DFT results

MS1 gives vacancy-ordered double perovskite rubidium hexachlorotitanate(IV) (Fm-3m) an E_f of -1.95 eV/atom. As measured, it has a formation enthalpy of -1778 kJ/mol (powder, 298.15 K, National Bureau of Standards evaluation of solution calorimetry and decomposition pressures).
r²SCAN gives Ba5SrS2Se4 (C2/m) an E_f of -2.40 eV/atom.
HSE predicts that VTaP2 (Pmc2_1) has an E_f of -0.91 eV/atom.
LDA gives Be4CdTe5 (I-4m2) an E_f of -0.32 eV/atom.